Calculated properties

HSE06 predicts that SrCaGe in F-43m (on the lattice of SrCaSi) has a calculated band gap of 0.9 eV.
r2SCAN gives MoTa4VC6 in P-3m1 a mean atomic volume of 11 Å³/atom.
LDA predicts that Al5PBi2Sb2 in R3m (+0.8% biaxial strain in the (0001) plane) has a strain energy of 1.238 meV per atom and a mean in-plane stress σ_∥ (positive = tensile) of 0.899 GPa.
revPBE0 gives MgCu2GeSe4 in I-42m a calculated minimum vertical band gap of 1.920 eV.
SOGGA11 gives Pd2PtIn in P4/mmm an incompressibility of 162 GPa.
r2SCAN gives NaK2P in F-43m a crystal density of 2.045 g/cm3, a nearest-neighbor distance averaged over all atoms of 3.266 Å, a unit-cell edge length a of 7.543 Å and an avg. NN distance at the P site (8 neighbors) of 3.266 Å.
r2SCAN+rVV10 gives In2NaBr3 in Immm a m_e* of 0.42 m_e.
PBEsol predicts that Sb4Te4Se3S in P1 has a calculated band gap of 0.0 eV.
ADP (force field) predicts that hcp Ni in P6_3/mmc has a mean atomic volume of 11 Å³/atom. Experiment gives Ni (Fm-3m) a volume of 10.94 Å³/atom (293 K, diffraction).
BEEF-vdW predicts that SrN3F in P2_1/m (remark: doubtful) has a reciprocal of the direction-averaged inverse hole effective mass of 2.716 m_e.
PBEsol predicts that Ag2GeTe3 in Imm2 (remark: without LO-TO splitting) has a top zone-centre optical mode of 220 cm-1.
r2SCAN gives RhCdTlCl6 in P312 (-1% (10-10) biaxial strain) a frequency of the lowest Γ-point optical mode (negative values denote imaginary frequencies) of 31.29 cm-1.
rVV10 gives PtTiSe3Te in P3m1 (remark: without LO-TO splitting) a top zone-centre optical mode of 259 cm-1.
PET-OMAD-S (machine-learned potential) gives PtCa3Sr in Pm-3m a v_L (polycrystal) of 3.822 km s⁻¹, a shear sound speed (polycrystalline) of 2.133 km s⁻¹ and an elastic Debye temperature θ_D of 214.3 K.
AM05 gives Mg2Zn2SeTe3 in R3m (uniaxial strain ∥ [11-20]: -2%) a calculated minimum vertical band gap of 1.623 eV.
PBEsol predicts that MgBaSi in P4/nmm has an E_f of -0.4 eV atom⁻¹.